First-principles data

[r²SCAN] Co(0001) surface (P6/mmm, no. 191), thickness t = 11.2 Å: electronic DOS in a window of about ±0.2 eV centered on the Fermi energy = 0.691 states/eV per atom, DOS spin polarization near EF = -57.40 %, maximum local spin moment = 2.015 μ_B, orbital magnetic moment of the most magnetic element = 0.072 μ_B
[HSE06] cubic antiperovskite Ca3GeO (Pm-3m), Cu substituting for Ca, 1 in 21 (remark: doubtful: it includes the strain energy of another functional's geometry): ΔE_sub = 2.86 eV
[GAM] YSc3Ni4 (R-3m), (10-10) surface, 5.1 Å film: electronic DOS in a window of about ±0.2 eV centered on the Fermi energy = 0.930 states/eV per atom
[optB88-vdW] AlRuTi6C4 (P-6m2, no. 187), Sn at the Al position (Sn_Al), 1 out of 4 (remark: doubtful: it includes the strain energy of another functional's geometry): ΔE_sub = -0.02 eV
[r²SCAN] AlPtY(010) surface (Pnma, no. 62), thickness t = 8.7 Å: avg. NN distance rNN = 2.654 Å, slab thickness between the outermost nuclei = 6.587 Å, shortest interatomic distance = 2.517 Å
[PBEsol] Sc2Ru3Co (R-3m), neutral Co vacancy, 24-atom cell: electronic DOS in a window of about ±0.4 eV centered on the Fermi energy = 1.005 states/eV per atom, cell spin magnetic moment = 0.000 μ_B, maximum local spin moment = 0.000 μ_B
[r2SCAN-L] Sc3CoGa3Sn2 (P-62m), (10-10) surface, 18.0 Å film (remark: doubtful: it includes the strain energy of another functional's geometry): E_surf = 0.79 J/m^2
[PBEsol] In3AgAs2S2 (P-4m2, no. 115), Se at the As position (Se_As), 1 out of 8: ΔE_sub = -0.11 eV
[r²SCAN] Ga6Cu6Zr (C2/m, no. 12), neutral Cu on the Ga site (Cu_Ga) (site 3 of 3), 26-atom supercell, elemental reference states: defect formation enthalpy ΔHf = 0.44 eV
[r²SCAN] Cr2Ba3S6 (R-3c, no. 167), As at the S position (As_S), 1 out of 24 (remark: not the ground state): lattice parameter a = 11.92 Å, c = 12.93 Å, average distance from the dopant site to its 2 nearest neighbors = 2.468 Å, change in cell volume per atom = 0.505 %
[PET-OMat-S (machine-learned potential)] Co10Rh3Ir3 (C2, no. 5): formation energy = 0.05 eV/atom
[HSE06] Ag2WO4 (Pnnm), Zn substituting for Ag (site 3 of 4), 1 in 16: computed maximum gap around the Fermi energy = 3.051 eV, computed HOMO-LUMO gap = 0.000 eV; vs experiment: undoped Ag2WO4 (Fd-3m): band gap 3.21 eV (powder, diffuse reflectance)